Formula, Symmetry, Method, Bulk modulus K [GPa], measured
Zr2In, "P63/mmc, No. 194", r2SCAN meta-GGA, 104, -
AgMgPS4, "Pna21, No. 33", r2SCAN+rVV10, 39, -
RbSc8Cl8, "R-3m, No. 166", r2SCAN+rVV10, 26, -
LiY7Si8, "Pmmn, No. 59", r2SCAN meta-GGA, 81, -
NaSn2Sb2, "C2/m, No. 12", r2SCAN meta-GGA, 29, -
HfB2O5, "P21/c, No. 14", DFT (PBEsol), 232, "bulk modulus 223 GPa (single crystal, synchrotron single-crystal X-ray diffraction in a diamond anvil cell)"
Ba2TiSnO6, Fm-3m, r2SCAN meta-GGA, 169, -
CuAlSi2P4, "P-42m, No. 111", r2SCAN meta-GGA, 103, -
ScTaW2C4, "Pnnm, No. 58", r2SCAN meta-GGA, 323, -
Fe3Co4Al, "R-3m, No. 166", r2SCAN meta-GGA, 206, -
CaSb2O4, "P42/mbc, No. 135", r2SCAN meta-GGA, 40, -
CsCuSiS3, "C2/m, No. 12", DFT (PBEsol), 8, -